Bi2Cl2SSe (Pmc2_1, no. 26)
functional: LDA
remark: doubtful: it includes the strain energy of another functional's geometry
heat of formation: -0.76 eV per atom

TiCoNiCu (F-43m), Pt substituting for Ni, 1 in 8
functional: HSE06
density of states within about 0.4 eV of the Fermi energy: 0.342 states/eV per atom

Ba2SrSeO6 (Fm-3m), (110) surface, 5.9 Å film
functional: r²SCAN+SOC
CBM depth below vacuum: 2.25 eV

MnMoNb5V (Amm2, no. 38)
functional: PBEsol
volume: 15.8 A^3/atom

L21 AlCu2Sc
functional: AM05
density of states within about 0.2 eV of the Fermi energy: 0.382 states/eV per atom
average Fermi velocity: 5.662 10⁵ m/s

Ni3Ta (0001) surface (P6_3/mmc, no. 194), 8.5 Å film
functional: LDA (VWN)
remark: doubtful: it includes the strain energy of another functional's geometry
surface energy per unit area: 2.60 J/m2

rock-salt gallium(III) nitride (Fm-3m, no. 225)
functional: r2SCAN
volume: 9.4 A^3/atom
observed: GaN (P63mc): volume 11.52 Å³/atom (diffraction)

YNiP (P63/mmc), neutral C interstitial, 36-atom cell, from the pure elements
functional: MACE-MPA-0 (machine-learned potential)
formation energy: 1.77 eV

CoFe4Ga (Cm, no. 8)
functional: MACE-MPA-0 (machine-learned potential)
incompressibility: 185 GPa

β-indium(II) selenide (P6_3/mmc, no. 194), point defect Hg_{In}, 1 in 16
functional: LDA
remark: doubtful: it includes the strain energy of another functional's geometry
substitution energy E_sub: 1.05 eV

Ni2Si2Zr (I4/mmm, no. 139), point defect Sb_{Si}, 1 in 10
functional: r2SCAN
a: 3.790 Å
c-axis length: 9.752 Å
mean distance between the dopant and its 5 nearest neighbours: 2.461 Å
lattice volume change on a per-atom basis: 3.280 %

Chevrel-phase BiMo6Se8
functional: vdW-DF3-opt2
density of states within about 0.4 eV of the Fermi energy: 0.412 states/eV per atom

fergusonite samarium orthoniobate
functional: PBEsol+SOC
calculated VBM–CBM gap: 0.00 eV
observed: band gap 4.95 eV (monoclinic fergusonite, powder, UV-vis diffuse reflectance)

Hg3S4Zn (P-43m, no. 215), point defect Sb_{Zn}, 1 in 4
functional: PBEsol
substitution energy E_sub: 2.48 eV

Hf3SeTe7Zr, point defect Ta_{Hf} (site 1 of 3) in a sheet, 1 in 12
functional: r2SCAN
a: 3.955 Å
unit-cell edge length b: 13.71 Å
vertical height h between the lowest and highest atoms: 3.630 Å
mean distance between the dopant and its 6 nearest neighbours: 2.796 Å
areal strain based on area per atom: -1.491 %

C2Mo2NbW (001) surface (P2_1, no. 4), 6.1 Å film
functional: SOGGA
workfunction: 3.93 eV

BBiS4Sr (110) surface (C2/m, no. 12), 11.2 Å film
functional: PBEsol+D3(BJ)
CBM depth below vacuum: 3.48 eV

CaNi5 (P6/mmm, no. 191), neutral point defect V_{Ca}, 36-atom cell, Ni-rich
functional: HSE06
remark: doubtful: it includes the strain energy of another functional's geometry
formation energy: 0.85 eV

OsO2Cl2 (I4/mmm), sheet, 3 layers
functional: r²SCAN+D3(BJ)
remark: doubtful
net magnetization: 0.23 μ_B/atom

Ba4Zr3O10 (I4/mmm), Cs substituting for Ba (9-fold site), 1 in 8
functional: r2SCAN
total spin moment per cell: 1 μB
largest atomic spin magnetic moment: 0.363 μB

CsTiO6I (P312)
functional: HISS+SOC
calculated lowest direct bandgap: 4.634 eV

Ti8Ta (I4/mmm), (110) surface, 12.2 Å film
functional: r2SCAN
surface energy per unit area: 1.77 J/m2

NaO (disodium peroxide) (P6_3/mmc, no. 194), point defect S_{O}, 1 in 16
functional: r2SCAN
a: 3.743 Å
c-axis length: 8.467 Å
⟨dNN⟩ at the dopant site: 1.736 Å
lattice volume change on a per-atom basis: 5.297 %

BaCaPt (100) surface (P4/nmm, no. 129), 11.8 Å film
functional: PBEsol
workfunction: 2.62 eV

SeTa2 (P4/nmm, no. 129)
functional: LDA
density of states within about 0.4 eV of the Fermi energy: 0.589 states/eV per atom

AgHfPd14 (P4/mmm, no. 123), neutral point defect V_{Pd} (site 2 of 5), 32-atom cell
functional: mBEEF
density of states within about 0.4 eV of the Fermi energy: 1.031 states/eV per atom

Lu2FeS4 (Fd-3m), Br substituting for S, 1 in 16
functional: PBEsol
density of states within about 0.4 eV of the Fermi energy: 0.491 states/eV per atom
spin polarisation in the vicinity of the Fermi level: -97.56 %
total spin moment per cell: 15.02 μB
largest atomic spin magnetic moment: 3.151 μB

GeSi4Sn (P3m1, no. 156), point defect Mg_{Sn} (next to 1 Ge and 3 Si), 1 in 6
functional: r2SCAN
a: 3.970 Å
c-axis length: 19.92 Å
mean distance between the dopant and its 4 nearest neighbours: 2.536 Å
lattice volume change on a per-atom basis: -0.485 %

VO2 (vanadium(IV) oxide) (Cmcm, no. 63), (100) slab, 8.4 Å film
functional: r2SCAN
mean nearest-neighbour distance: 1.739 Å
distance between the top and bottom atomic planes of the slab: 7.883 Å
shortest interatomic distance: 1.675 Å

CaMgTi4O8 (Amm2)
functional: SevenNet-l3i5 (machine-learned potential)
heat of formation: -2.88 eV per atom

Al4BaCaO8 (Pm, no. 6)
functional: rigid-ion Morse (force field)
volume: 11.1 A^3/atom

O8ScSi2Ta (I-4, no. 82), point defect Zr_{Sc}, 1 in 4
functional: HSE06
remark: doubtful: the k-mesh, or the interpolation on it, may be too coarse
calculated largest spacing between adjacent energy levels near the Fermi level: 4.619 eV